Calculated properties

* Mg2MnPd3 in P-3m1, (10-10) surface, 3.8 Å film: DFT (PBEsol) (remark: not the ground state) calculated energy band gap 0.00 eV
* tetragonal ZrRb2Cl4Br2 in I4/m: RS-DDH calculated energy band gap 5.97 eV [measured: ZrRb2Cl4Br2 (alloy, Fm-3m): optical gap 3.78 eV (optical band gap)]
* tetragonal GaPd2MgSr in I-4m2, (100) surface, film thickness 6.3 Å: hybrid DFT (HSE06) calculated energy band gap 0.00 eV
* TaN in I41md: HISS calculated energy band gap 1.22 eV [measured: TaN (ε, hexagonal B35): band gap 0 eV (a metal, no gap)]
* monoclinic Ni8WMo in P2/m: hybrid DFT (HSE06) (remark: doubtful: the cell isn't fully relaxed) calculated energy band gap 0.00 eV
* trigonal InCdRbCl6 in P312, (11-20) surface, film thickness 13.3 Å: HISS calculated energy band gap 5.29 eV
* Ca2Sc2Sb2P in I4/mmm, (100) surface, 9.7 Å film: hybrid DFT (HSE06) calculated energy band gap 0.00 eV
* rhombohedral ZrTi2CrN4 in R3m, (11-20) surface, film thickness 7.6 Å: hybrid DFT (HSE06) calculated energy band gap 0.00 eV
* cubic Cu3Ge in Pm-3m, (311) surface, film thickness 6.6 Å: hybrid DFT (HSE06) calculated energy band gap 0.00 eV
* HfZr3N2 in Amm2: hybrid DFT (HSE06) calculated energy band gap 0.00 eV
* orthorhombic Sc3SeS2 in Immm, (100) surface, film thickness 3.7 Å: hybrid DFT (HSE06) calculated energy band gap 0.00 eV
* orthorhombic ScSbTe3 in Pnma, (010) surface, film thickness 6.3 Å: WC calculated energy band gap 0.42 eV
* trigonal Cd2MgS2Te in P3m1, (11-20) surface, film thickness 10.6 Å: hybrid DFT (HSE06) calculated energy band gap 2.12 eV
* rhombohedral CrS2 in R3m, two-dimensional (2D) nanosheet, 3 layers thick: HSE06+D3 calculated energy band gap 1.37 eV
* K2SBr6 in Fm-3m: PBEsol+D3(BJ) calculated energy band gap 0.77 eV
* orthorhombic CdCaBaAs2 in Cmc21, (100) surface, film thickness 4.4 Å: hybrid DFT (HSE06) calculated energy band gap 1.22 eV